SnSi₂O₆ (C2), neutral oxygen vacancy defect (Vac_{O}) (site 3 of 3), 36-atom cell by r2SCANh → theoretical widest gap in the density of states around EF 4.614 eV, theoretical E_LUMO − E_HOMO 4.614 eV
Al2WMo3 (P2/m) by SevenNet-0 (machine-learned potential) → average volume per atom 16 Å^3/atom
nickel monoaluminide (NiAl) (P4/mmm), iron incorporated on the nickel sublattice (Fe_{Ni}), under -1% of biaxial strain in the (001) plane, 25% Fe by optB88-vdW → mean density of states in a window of roughly ±0.4 eV centred on EF 0.464 states/eV per atom, DOS spin polarization near EF 17.35 %, total spin moment per cell 1.092 Bohr magnetons, largest single-site spin moment (m_max) 1.012 Bohr magnetons
ZrSnS4 (P-3m1), neutral Zr interstitial, 24-atom cell, from the pure elements by SevenNet-l3i5+D3(BJ) (machine-learned potential) → formation enthalpy -2.8 eV
SrCuP (P6₃/mmc), neutral copper on the phosphorus site (Cu_{P}), 24-atom cell, from the pure elements by MACE-MPA-0 (machine-learned potential) → formation enthalpy 2.8 eV
rock salt tin monotelluride (Fm3̄m) by HSE → theoretical widest gap in the density of states around EF 0.253 eV, theoretical E_LUMO − E_HOMO 0.253 eV [experiment: band gap = 0.18 eV (rock salt)]
Tl2Ga2STe3 (Cmcm) by GGA-PBE → theoretical band gap 0.6 eV
Mo2SSe3 (Cm), sheet, 2 layers by optB88-vdW → cleavage energy 0.5 J/m2
1T-cobalt ditelluride, freestanding sheet, 1 layer by vdW-DF-C09 → theoretical band gap 0.0 eV [experiment: bulk CoTe2 (Pnnm): band gap = 0 eV (a metal, no gap)]
BaMn2P2, (101) film, about 11 Å thick, with Sb for the outermost P by r²SCAN (remark: doubtful) → vacuum work function 4.3 eV
BiSbSeTe2 (R3m) by PET-MAD-S 1.6+D3(BJ) (machine-learned potential) → average volume per atom 32 Å^3/atom
TaTiS2Se2 (C2/m) by r²SCAN → mean density of states in a window of roughly ±0.2 eV centred on EF 0.380 states/eV per atom